First-principles data

| compound | symmetry | case | theory | remark | result | experiment |
|---|---|---|---|---|---|---|
| tetragonal Ba$_2$SrMgO | P4/mmm, #123 | - | DFT-LDA | - | electronic density of states near the Fermi level (within about 0.4 eV) 0.809 states/eV per atom; largest normal-mode wavenumber at the simulation cell's Brillouin-zone center 230.4 cm-1 | - |
| hexagonal CaCdPH | P6$_3$mc, #186 | - | PBEsol+D3(BJ)-ATM | - | ΔH$_f$ -0.63 eV atom⁻¹ | - |
| cubic ordered Mg$_{0.75}$Hg$_{0.25}$S | P$\bar{4}$3m, #215 | - | r2SCAN meta-GGA | - | cell volume per atom 23.4 Å³/atom | - |
| Hf2GeN | P63/mmc | - | DFT (PBEsol) | without LO-TO splitting | highest Γ-point phonon frequency 548 cm-1 | - |
| trigonal ZnS | P3m1, #156 | biaxial ε$_∥$ = +2%, (10$\bar{1}$0) plane | r2SCAN meta-GGA | - | strain energy 6.732 meV/atom; direction-averaged in-plane stress σ$_{ip}$ (positive for tension) 2.713 GPa | - |
| rhombohedral AlN | R3m, #160 | at p = 7.5 GPa | r2SCAN0 | - | calculated min. direct gap 7.084 eV | AlN (F-43m): smallest direct gap = 5.93 eV (film, spectroscopic ellipsometry) |
| orthorhombic TiSiO$_4$ | Cmmm, #65 | - | GW (G0W0 from HSE06) | - | calculated band gap E$_g$ 3.27 eV | - |
| tetragonal ordered CdS$_{0.5}$Te$_{0.5}$ | P$\bar{4}$m2, #115 | +2.4% [100] uniaxial strain | DFT-LDA | - | cell volume per atom 28.5 Å³/atom | - |
| hexagonal TiAg$_2$ | P6/mmm, #191 | - | HSE06 hybrid DFT | - | elastic constant C$_{13}$ 47.15 GPa; elastic constant C$_{33}$ 272.7 GPa; elastic constant C$_{44}$ 18.12 GPa; Poisson's ratio (Voigt–Reuss–Hill average) 0.346; polycrystalline longitudinal elastic wave velocity v$_l$ 4.413 km/s; transverse elastic wave velocity in the polycrystal 2.141 km/s | - |
| cubic TaNb$_3$Co$_4$Si$_4$ | P$\bar{4}$3m, #215 | - | M06-SX | - | calculated band gap E$_g$ 1.85 eV | - |
| MgAl2O4 | Cmcm | +0.75% uniaxial strain along [100] | DFT (PBEsol) | - | cell volume per atom 8.6 Å³/atom | unstrained MgAl2O4 (Fd-3m): volume = 9.87 Å³/atom (diffraction) |
| orthorhombic Al$_2$NP | Pmc2$_1$, #26 | biaxial ε$_∥$ = -1%, (010) plane | r2SCAN meta-GGA | - | strain energy 2.430 meV/atom; direction-averaged in-plane stress σ$_{ip}$ (positive for tension) -2.596 GPa | - |
| SnGe4Si | P3m1 | - | GFN1-xTB (tight binding) | without LO-TO splitting | highest Γ-point phonon frequency 346 cm-1 | - |
| tetragonal Ag$_3$TiAl$_4$ | P4/mmm, #123 | fixed Ag$_3$CoAl$_4$ cell | HSE06 hybrid DFT | - | calculated band gap E$_g$ 0.00 eV | - |
| orthorhombic GaVO$_4$ | Cmcm, #63 | - | DFT (PBEsol) | - | ΔH$_f$ -2.18 eV atom⁻¹ | - |
| trigonal Pd$_2$In$_3$ | P$\bar{3}$m1, #164 | +1.2% [0001] uniaxial strain | MACE-MPA-0 (machine-learned potential) | without LO-TO splitting | highest Γ-point phonon frequency 159 cm-1 | - |
| cubic Ba$_2$InAsO$_6$ | Fm$\bar{3}$m, #225 | - | HSE06 hybrid DFT | doubtful | m$_h$* (harmonic average over directions) 1.164 m_e | - |
| monoclinic Sr$_2$SnPbSi | Pm, #6 | biaxial ε$_∥$ = -1.2%, (010) plane | HSE06 hybrid DFT | - | electronic density of states near the Fermi level (within about 0.2 eV) 0.285 states/eV per atom; strain energy 2.854 meV/atom; direction-averaged in-plane stress σ$_{ip}$ (positive for tension) -1.224 GPa | - |
| ScInAl2N4 | R-3m | at 10 GPa | DFT (PBEsol) | without LO-TO splitting | highest Γ-point phonon frequency 753 cm-1 | - |
| monoclinic TiW$_2$O$_8$ | C2/m, #12 | - | rVV10 | - | isotropic shear modulus μ (Hill approximation) 33.10 GPa; Young's modulus (Voigt–Reuss–Hill average) 74.57 GPa; Poisson's ratio (Voigt–Reuss–Hill average) 0.127 | - |
| TiIr5P | P4/mmm | - | vdW-DF-C09 | - | electronic density of states near the Fermi level (within about 0.2 eV) 0.509 states/eV per atom | - |
| orthorhombic CuSiO$_3$ | Pmma, #51 | +3% [010] uniaxial strain | PBEsol+SOC | not the ground state | maximum local spin moment 0.635 μB; magnitude of the largest atomic orbital magnetic moment 0.067 μB | - |
| cubic ZrWMo$_2$ | Fm$\bar{3}$m, #225 | - | DFT (PBEsol) | without LO-TO splitting | highest Γ-point phonon frequency 254 cm-1 | - |
| rhombohedral In$_2$Al$_3$P$_3$As$_2$ | R3m, #160 | - | r2SCAN meta-GGA | - | density 3.912 g cm⁻³; ⟨d$_{NN}$⟩ 2.432 angstrom; a-axis length 4.045 angstrom; lattice constant c 49.72 angstrom; Al-site bond length averaged over the 4 nearest neighbours 2.435 angstrom | - |
| Cu2GaBTe4 | I-4 | +0.5% uniaxial strain along [100] | B3PW91 | - | calculated band gap E$_g$ 1.96 eV | - |
| rhombohedral ordered GaP$_{0.2}$As$_{0.8}$ | R3m, #160 | - | PET-OMAD-S+D3(BJ) (machine-learned potential) | - | ΔH$_f$ -0.28 eV atom⁻¹ | - |
| tetragonal ordered Ta$_{0.5}$Nb$_{0.5}$Au | P4/mmm, #123 | - | DFT-LDA | - | wavenumber of the lowest-lying optical phonon at the Brillouin zone centre (negative if imaginary) 94.74 cm-1 | - |
| tetragonal AgY$_2$ | P4/mmm, #123 | - | revTPSS | - | electronic density of states near the Fermi level (within about 0.2 eV) 1.088 states/eV per atom | - |
| trigonal Ca$_2$LaO$_3$ | P$\bar{3}$m1, #164 | - | DFT (PBEsol) | - | calculated band gap E$_g$ 0.00 eV | - |
| rhombohedral Ni$_2$Ag$_3$ | R$\bar{3}$m, #166 | - | r2SCAN meta-GGA | - | cell volume per atom 14.7 Å³/atom | - |
| MgLaIr2Ge2 | P-3m1 | - | DFT (PBEsol) | - | cell volume per atom 18.4 Å³/atom | - |
| orthorhombic BaCa$_2$S$_3$ | Immm, #71 | - | DFT (PBEsol) | - | B$_0$ 48 GPa | - |